r2SCAN meta-GGA predicts that chalcopyrite CuInSe2 (I-42d) (at 2 GPa) (remark: without LO-TO splitting) has a highest zone-center phonon of 222 cm-1. In the lab, CuInSe2 (I-42d) at ambient pressure shows a highest zone-centre phonon of 212 cm⁻¹ (unpolarised far-infrared reflectivity).
SevenNet-0 (machine-learned potential) predicts that Na2LiSbO4 (P-6m2) (remark: without LO-TO splitting) has a highest zone-center phonon of 787 cm-1.
PBE+D3 predicts that NaAgClBr (R3m) (+1% biaxial strain in the (0001) plane) (remark: without LO-TO splitting) has a highest zone-center phonon of 169 cm-1.
CHGNet 0.3.0 (machine-learned potential) predicts that InGaZnO<sub>4</sub> (indium gallium zinc oxide) (#160) (remark: without LO-TO splitting) has a highest zone-center phonon of 569 cm-1.
PBE+D3(BJ) predicts that gray selenium (Se) (+6.75% shear strain between [1-100] and [0001]) (remark: without LO-TO splitting) has a highest zone-center phonon of 208 cm-1. When unstrained Se (chain-structured selenium, P3121) is measured, the highest zone-centre phonon is 236 cm⁻¹ (powder, Raman spectroscopy).
PET-OMat-S+D3(BJ) (machine-learned potential) predicts that ZnHgSTe (#25) (+1.5% shear strain between [100] and [001]) (remark: without LO-TO splitting) has a highest zone-center phonon of 245 cm-1.
r2SCAN meta-GGA predicts that InGa<sub>2</sub>Sb<sub>3</sub> (#119) (remark: without LO-TO splitting) has a highest zone-center phonon of 215 cm-1.
revTPSS gives CuAu-ordered Ga2SbAs (P-4m2) (+2.25% biaxial strain in the (100) plane) (remark: without LO-TO splitting) a highest zone-center phonon of 229 cm-1.
SevenNet-0 (machine-learned potential) predicts that Fe2BiTiO6 (R3) (remark: not the ground state; without LO-TO splitting) has a highest zone-center phonon of 579 cm-1.
r2SCAN meta-GGA gives LaNbC<sub>2</sub> (#123) (on the lattice of ScNbC2) (remark: without LO-TO splitting) a highest zone-center phonon of 710 cm-1.
PET-OMat-S (machine-learned potential) gives IrCu3 (I4/mmm) (remark: without LO-TO splitting) a highest zone-center phonon of 233 cm-1.
DFT (PBEsol) predicts that SiGe (#156) (remark: without LO-TO splitting) has a highest zone-center phonon of 476 cm-1. In the lab, Si0.5Ge0.5 (diamond-type random alloy, Fd-3m) shows a highest zone-centre phonon of 490 cm⁻¹ (film, 300 K, Raman scattering).
DFT (PBE) predicts that Al<sub>2</sub>CS (#160) (+1% uniaxial strain along [1-100], other dimensions held) (remark: without LO-TO splitting) has a highest zone-center phonon of 716 cm-1.
DFT (PBE) predicts that marcasite-type ruthenium diantimonide (#58) (-2.4% biaxial strain in the (001) plane) (remark: without LO-TO splitting) has a highest zone-center phonon of 260 cm-1.
PBE+D3(BJ) gives HfZrSe<sub>4</sub> (#164) (+2.25% biaxial strain in the (0001) plane, other dimensions held) (remark: without LO-TO splitting) a highest zone-center phonon of 245 cm-1.
SevenNet-0 (machine-learned potential) predicts that FeZrO3 (R3c) (remark: without LO-TO splitting) has a highest zone-center phonon of 644 cm-1.